Simulation summary

## ThPbI2Br4 (space group Cc)
GGA-PBEsol results
mean high-frequency relative permittivity: 4.829
direction-averaged n(0): 2.197

## Ta₉VGe₆ (space group Amm2, orthorhombic), neutral point defect Vac_Ta (next to 6 Ge, 7 Ta and 1 V), 32-atom cell, from the pure elements
HSE results
remark: doubtful: it includes the strain energy of another functional's geometry
formation enthalpy: 1.1 eV

## V₂CAs₂ (space group R-3m, rhombohedral), 2D slab, 1 layer
HSE06+D3(BJ) results
electronic DOS in a window of about ±0.2 eV centered on the Fermi energy: 0.362 states/eV per atom

## Ag2GeSSe2 (space group Cmc21), (100) surface, 18.2 Å film
HISS results
theoretical smallest direct gap: 1.913 eV

## NiSn6Bi (space group C2/m), (110) surface, 10.3 Å film
r²SCAN+rVV10 results
electronic DOS in a window of about ±0.2 eV centered on the Fermi energy: 0.437 states/eV per atom

## NbSn₂ (space group I4/mmm, tetragonal), (100) surface, 7.3 Å film
HSE results
E_vac − EF: 4.3 eV

## ordered Mg₀.₂Cd₀.₈O, (001) slab, about 9 Å thick, with Ca for the outermost Cd
HSE results
theoretical E_gap: 3.0 eV

## GdZnPO (space group R-3m, rhombohedral)
r²SCAN results
largest single-site spin moment (m_max): 6.917 μB

## Mn₃WO₆ (space group R-3, rhombohedral)
r²SCAN+rVV10 results
remark: not the ground state
largest single-site spin moment (m_max): 4.487 μB
median optical transition energy E_med: 4.873 eV
measured: Mn3WO6 (Ni3TeO6-type, R3): ordered moment 4.2 μB (for Mn, 5 K, neutron powder diffraction)

## Ta₃In, (110) slab, about 7 Å thick, with Mg for the outermost In
r²SCAN results
E_vac − EF: 4.7 eV

## WHfSiGe₃ (space group C2, monoclinic)
GGA-PBEsol results
V/N: 16 Å³/atom

## TaW₂S₄Se₂ (space group Cm, monoclinic), neutral point defect V_Se (next to 1 Ta and 2 W), 27-atom cell
LDA results
electronic DOS in a window of about ±0.4 eV centered on the Fermi energy: 0.399 states/eV per atom

## SbGaSe₂Te (space group Pm, monoclinic), 2D slab, 2 layers
LDA results
remark: doubtful
IP: 5.6 eV

## Nb₃Se₄ (space group P6₃/m, hexagonal)
r²SCAN results
formation energy: -1.0 eV per atom

## Nb₄O₅ (space group P4₂/nmc, tetragonal), point defect Ti_Nb, 1 in 16
r²SCAN results
electronic DOS in a window of about ±0.4 eV centered on the Fermi energy: 0.326 states/eV per atom

## Ca₂FeO₃Br (space group P4/nmm, tetragonal), 2D slab, 2 layers
r²SCAN+D3(BJ) results
remark: not the ground state
electronic DOS in a window of about ±0.2 eV centered on the Fermi energy: 0.085 states/eV per atom
electron spin polarization in an energy window around EF: -24.71 %
largest single-site spin moment (m_max): 3.752 μB